Simulation summary

Crystal; Space group; System; Method; Remark; Result; experiment
NbAlN2; P-6; -; SevenNet-l3i5 (machine-learned potential); -; elastic modulus C44 71.15 GPa; -
Zr2Rh; #140; -1.5% (001) biaxial strain; GGA-PBEsol; without LO-TO splitting; highest optical phonon frequency at Γ 209 cm⁻¹; -
Fe3Ga3N4Cl4; #44; +1.6% (001) biaxial strain; GGA-PBEsol; -; "cell parameter a 6.498 Å; unit cell dimension b 6.582 Å; cell length c 9.553 Å; crystallographic density D_x 4.670 g/cm³; average nearest-neighbor distance 2.045 Å; shortest N–X distance (X in the first shell) 1.900 Å"; -
La2ScAl3O9; #65; -; GGA-PBE; -; reciprocal of the direction-averaged inverse hole effective mass 0.853 m₀; -
MnZn3; #194; -; GGA-PBEsol; -; volume 13.2 Å3/atom; MnZn3 (Pm-3m): volume 14.38 Å³/atom (diffraction)
HfZrSe4; #115; -; HSE06@PBE; -; calculated direct band gap 1.201 eV; -
BaPbZr2O6; Pmm2; +3% biaxial strain in the (001) plane, other dimensions held; r²SCAN; -; average in-plane normal stress (+ tensile, − compressive) 9.077 GPa; -
Sc2GaAlO6; #8; -3% axial strain along [010] at fixed cross-section; HSE; -; calculated direct band gap 4.691 eV; -
K5NaTe3; P-62m; -; GGA-PBE; -; volume 45.1 Å3/atom; -
Ba4CaO5; I4/mmm; -; WC; -; reciprocal of the direction-averaged inverse hole effective mass 1.027 m₀; -
CrSb; #194; at a pressure of 10 GPa; GGA-PBEsol; -; "mean density of states in a window of roughly ±0.2 eV centred on E_F 0.592 states/eV per atom; mean magnitude of the group velocity on the Fermi surface 4.142 10⁵ m/s; spin polarisation of the electronic states near the Fermi level 19.18 %; maximum local spin moment 2.344 Bohr magnetons"; CrSb (hexagonal, P63/mmc) at ambient pressure: ordered moment 2.7 μB (for Cr, neutron diffraction)
PdInSn; #38; -; PET-OMat-S (machine-learned potential); -; lowest zone-center optical phonon frequency (negative if imaginary) 66.29 cm⁻¹; -
Pt2Pd2GeSi3; #6; -0.75% uniaxial strain parallel to [010]; GGA-PBEsol; -; "cell parameter a 5.606 Å; unit cell dimension b 3.544 Å; cell length c 6.049 Å; crystallographic density D_x 10.50 g/cm³; average nearest-neighbor distance 2.442 Å; shortest Pt–X distance (X in the first shell) 2.406 Å"; -
Ge4SSe2Te; #6; +4.5% axial strain along [001] at fixed cross-section; DFT-LDA; -; conduction-band effective mass 0.26 m₀; -
TiMo; #65; -; GGA-PBE; -; "mean density of states in a window of roughly ±0.2 eV centred on E_F 1.146 states/eV per atom; mean magnitude of the group velocity on the Fermi surface 4.615 10⁵ m/s"; -
TaNbC2; P-6; -1.6% biaxial strain in the (0001) plane; r2SCAN+SOC; -; mean density of states in a window of roughly ±0.4 eV centred on E_F 0.389 states/eV per atom; -
In5Cl9; R-3c; at 6 GPa; HSE06@PBE; -; calculated energy gap 2.92 eV; -
Ru2Pt; #71; -; GGA-PBEsol; -; "cell parameter a 2.694 Å; unit cell dimension b 3.786 Å; cell length c 8.159 Å; crystallographic density D_x 15.85 g/cm³; average nearest-neighbor distance 2.638 Å"; -
Ba2BiTaO6; #123; -; GGA-PBEsol; -; volume 15.7 Å3/atom; -
TaVRu2; #123; -0.75% (001) biaxial strain; r²SCAN; -; volume 14.5 Å3/atom; -
YNbO4; #115; -; GGA-PBEsol; -; calculated direct band gap 2.062 eV; YNbO4 (C2/c): band gap 4.4 eV (transmittance)
ZrNbGe2; #71; -; MACE-MPA-0 (machine-learned potential); -; "modulus of rigidity (Hill average) 43.48 GPa; Hill Young's modulus E_H 118.9 GPa; largest normal-mode wavenumber at the simulation cell's Brillouin-zone center 245.2 cm⁻¹"; -
PbSbAsO6; #163; -2.4% (0001) biaxial strain; DFT-LDA; -; calculated energy gap 2.12 eV; -
Zr6CN5; C2/m; +1.5% biaxial strain in the (010) plane, other dimensions held; DFT-LDA; -; mean density of states in a window of roughly ±0.4 eV centred on E_F 0.306 states/eV per atom; -
15R-ZnS; R3m; started as R3m (form 2); HSE; -; calculated energy gap 3.27 eV; ZnS (sphalerite, F-43m): band gap 3.7 eV (0 K)
Hg6S2SeTe3; #8; -; Stillinger-Weber (force field); without LO-TO splitting; highest optical phonon frequency at Γ 332 cm⁻¹; -
PbGe3; #8; -; GGA-PBEsol; -; mean bond length between the Pb site and its 4 nearest neighbours 2.808 Å; -
WMoPt3Al7; #149; -3% (11-20) biaxial strain; GGA-PBE; -; volume 14.9 Å3/atom; -
zinc-blende InP; #216; -1.2% (001) biaxial strain; Vashishta (force field); -; "energy relative to the unstrained structure 2.211 meV/atom; average in-plane normal stress (+ tensile, − compressive) -1.179 GPa"; -
cerussite (PbCO3); #62; keeping the CaCO3 lattice; GGA-PBE; -; reciprocal of the direction-averaged inverse hole effective mass 0.730 m₀; -
MgZn5O6; P-4m2; -1.5% uniaxial strain along [100]; GGA-PBE; -; "energy relative to the unstrained structure 1.142 meV/atom; applied uniaxial stress (σ > 0 for tension) -1.917 GPa"; -
bcc Fe; #229; +2.25% uniaxial strain parallel to [110]; GGA-PBEsol; -; net spin moment 2.16 μB per atom; unstrained Fe (bcc, Im-3m): saturation moment per atom 2.2 μB (0 K)